Simulation summary

[PBEsol+DMFT] Sc3CoPt2 (P4/mmm): maximum dynamically screened moment of a d shell in the paramagnetic state = 0.408 Bohr magnetons, maximum equal-time d-shell moment = 1.454 Bohr magnetons, quasiparticle mass renormalisation = 1.333
[hybrid DFT (HSE06)] WPtAg (P4/nmm): average volume per atom = 16.0 Å³/atom
[HSE06+BSE] calcium oxide (P6_3/mmc): binding energy of the first direct exciton = 0.666 eV, lowest optically allowed excitonic transition energy = 4.616 eV, refractive index at 589 nm including excitonic effects = 2.041 [measured: CaO (cubic, Fm-3m): refractive index 1.838 (at 589 nm, 298 K)]
[hybrid DFT (HSE06)] La4HfZr3Ge4 (C2/m): average volume per atom = 25.5 Å³/atom
[hybrid DFT (HSE06)] CsKS2 (Imm2): calculated density = 2.498 g/cc, average nearest-neighbor distance = 2.716 angstrom, length of lattice vector a = 4.990 angstrom, lattice constant b = 7.190 angstrom, cell parameter along the c axis = 8.751 angstrom, average distance from the K site to its 6 nearest neighbors = 3.376 angstrom
[HISS] RbCl2 (C2/m), keeping the CsCl2 lattice: theoretical bandgap = 5.25 eV
[PET-OMat-S (machine-learned potential)] BC8 germanium: average volume per atom = 21.8 Å³/atom [measured: Ge (Fd-3m): volume 22.64 Å³/atom (298 K, diffraction)]
[GFN1-xTB (tight binding)] Ga4PAs2Sb (I-4): G_VRH = 28.45 GPa, VRH Young's modulus = 73.63 GPa, C11 = 86.31 GPa, C12 = 46.64 GPa, C13 = 46.07 GPa, C33 = 85.82 GPa
[DFT-PBEsol] NaAgHgSiSeTe3 (P1): elastic-constant Debye temperature TD = 143.7 K
[PET-MAD-S 1.6 (machine-learned potential)] BaZn2AlGe (Imm2) (remark: without LO-TO splitting): highest-frequency Γ mode without LO–TO splitting = 270 cm-1
[optB86b-vdW] titanium(III) sulfide (R-3m): N(E) within ~0.2 eV of EF = 0.485 states/eV per atom
[PET-OMAD-S+D3(BJ) (machine-learned potential)] In3GaSe4 (R3m) (remark: without LO-TO splitting): highest-frequency Γ mode without LO–TO splitting = 260 cm-1